B2 MgSc in Pm-3m, cubic, started as Pmma / PET-OMat-S (machine-learned potential) / V/N: 23.3 Å3/atom
PbCl2 in Fm-3m / DFT-PBE / V/N: 29.3 Å3/atom; vs lab value: PbCl2 (Pnma): volume = 25.91 Å³/atom (diffraction)
hexagonal diamond (C) / PET-OMAD-S (machine-learned potential) / V/N: 5.6 Å3/atom; vs lab value: volume = 5.66 Å³/atom (diffraction)
WRe7 in Pmmm, orthorhombic, +3% uniaxial strain along [100] / SevenNet-0 (machine-learned potential) / V/N: 15.2 Å3/atom
La2Ti2O7 in Cmc21, orthorhombic, -0.75% biaxial strain in the (001) plane / PET-OMat-S (machine-learned potential) / V/N: 13.0 Å3/atom; vs lab value: unstrained La2Ti2O7 (P21): volume = 12.65 Å³/atom (diffraction)
InAlSb2 in R3m / MACE-MPA-0 (machine-learned potential) / V/N: 32.9 Å3/atom
cubic SrVO3 in Pm-3m, cubic, -1% biaxial strain in the (110) plane / DFT-PBE / V/N: 11.5 Å3/atom; vs lab value: unstrained SrVO3 (Pm-3m): volume = 11.35 Å³/atom (diffraction)
Zr11VO24 in Pmm2, orthorhombic, +2% biaxial strain in the (001) plane / CHGNet 0.3.0+D3(BJ) (machine-learned potential) / V/N: 11.6 Å3/atom
Ge2Sn3SiN8 in Pm, +1.5% biaxial strain in the (100) plane / PET-MAD-S 1.6 (machine-learned potential) / V/N: 14.3 Å3/atom
TiTaSi2 in Pmm2, orthorhombic / PET-MAD-S 1.6 (machine-learned potential) / V/N: 15.2 Å3/atom
CaSrZr2O6 in Cmmm, orthorhombic / DFT-PBEsol / V/N: 13.4 Å3/atom
InAlN2 in R-3m, rhombohedral, -0.5% biaxial strain in the (0001) plane / CHGNet 0.3.0+D3(BJ) (machine-learned potential) / V/N: 10.5 Å3/atom
α-quartz BeF2 in P3121, trigonal / DFT-PBE / V/N: 12.0 Å3/atom; vs lab value: volume = 11.21 Å³/atom (100 K, diffraction)
NiAl2 in P-3m1, trigonal / DFT-PBEsol / V/N: 13.5 Å3/atom
AgThCuS3 in Cmcm / DFT-r2SCAN / V/N: 21.3 Å3/atom
NbTiV2Si4 in Pmmm, +1% biaxial strain in the (010) plane / DFT-PBEsol / V/N: 13.8 Å3/atom
In3Al2N5 in I-4m2 / AM05 / V/N: 13.5 Å3/atom
NaLaZr2O6 in P4/mmm, tetragonal, at 12 GPa / PET-OMAD-S (machine-learned potential) / V/N: 13.0 Å3/atom
Cs2Na3CoO4 in Ibam, orthorhombic / PBE+U / V/N: 19.4 Å3/atom
rock-salt RbCl in Fm-3m, +3% biaxial strain in the (001) plane / DFT-PBE / V/N: 39.4 Å3/atom; vs lab value: unstrained RbCl (Fm-3m): volume = 35.63 Å³/atom (diffraction)
LaCrTeO6 in P-31c, trigonal / MACE-MPA-0 (machine-learned potential) / V/N: 13.7 Å3/atom
Ni2AgIn in P-6m2, hexagonal, -1.5% biaxial strain in the (0001) plane / DFT-PBEsol / V/N: 15.5 Å3/atom
TaNbTe8 in P422, tetragonal / DFT-PBEsol / V/N: 28.5 Å3/atom
Ba2FeMoSe6 in I4/m, at 6 GPa / DFT-PBEsol (remark: doubtful) / V/N: 22.4 Å3/atom
K2Sn2Se5 in C2/c, monoclinic, +1% biaxial strain in the (010) plane / PET-OMat-S (machine-learned potential) / V/N: 32.1 Å3/atom
Al2O3 in R3m / SevenNet-l3i5 (machine-learned potential) / V/N: 9.3 Å3/atom; vs lab value: Al2O3 (R-3c): volume = 8.47 Å³/atom (diffraction)
SnPbSi4Ge6 in Pm, monoclinic, -4.5% biaxial strain in the (010) plane / optB88-vdW / V/N: 23.9 Å3/atom
Cu in Fm-3m, cubic / DFT-PBE / V/N: 12.1 Å3/atom; vs lab value: volume = 11.50 Å³/atom (diffraction)
CdZn5S3Se3 in Cm, monoclinic, +1.5% biaxial strain in the (100) plane / Stillinger-Weber (force field) / V/N: 22.6 Å3/atom
NaKGeF6 in F-43m, cubic / PET-MAD-S 1.6 (machine-learned potential) / V/N: 14.7 Å3/atom
ScNiO3 in R3 / PET-OMat-S (machine-learned potential) / V/N: 10.9 Å3/atom
Cd3HgZn2Se6 in P3m1, trigonal, +1.5% biaxial strain in the (0001) plane / PET-MAD-S 1.6+D3(BJ) (machine-learned potential) / V/N: 26.9 Å3/atom